[HSE06] Cs3Lu2Br9 (cesium lutetium bromide) (space group P-3m1): calculated lowest direct bandgap = 5.19 eV
[PBE] LaHTe (space group P63/mmc): net spin moment = 0.00 μB/atom
[r2SCAN] WMoCr2Rh6 (space group P21/m): net spin moment = 0.00 μB/atom
[derived from a Pourbaix diagram (r2SCAN, with tabulated energies of ions and oxides)] gersdorffite-P213 (NiAsS): maximum aqueous decomposition free energy per nickel atom between −0.2 and 0.2 V at pH 0 = 0.72 eV
[DD-RSH-CAM with spin-orbit coupling] MgSbS2Br (space group C2/m): calculated bandgap = 2.91 eV
[r2SCAN+U] NaCoFeO3 (sodium cobalt iron oxide) (space group Cc): theoretical density = 3.96 g/cm3, energy relative to competing phases = 20 meV per atom
[DD-r2SCANH with spin-orbit coupling] CsP3O8 (space group P1): DD-r2SCANH minimum direct gap minus fundamental gap = 0.16 eV
[PBEsol] ScCo3C (space group Pm-3m): average volume per atom = 10.6 A^3/atom
[r2SCAN] PtTh2Cl2 (platinum thorium chloride) (space group P-3m1): theoretical density = 8.15 g/cm3, energy relative to competing phases = 8 meV per atom, cohesive energy of the solid = 5.81 eV/atom, DOS at the Fermi level = 0.49 per eV per atom
[r2SCAN] Cu7Mn2O8 (copper manganese oxide) (space group P-1): largest local moment = 3.11 Bohr magnetons, μ_0M_s = 0.00 T, energy of the lowest non-ferromagnetic order relative to the ferromagnetic state = -34 meV per magnetic atom
[r2SCAN] EuHfN2 (space group R-3m): largest local moment = 6.49 Bohr magnetons, μ_0M_s = 0.00 T, Fermi-level spin polarization magnitude = 0.0 %, energy of the lowest non-ferromagnetic order relative to the ferromagnetic state = -20 meV per magnetic atom
[r2SCAN] LiEuAs (lithium europium arsenide) (space group Pnma): bulk modulus K = 43 GPa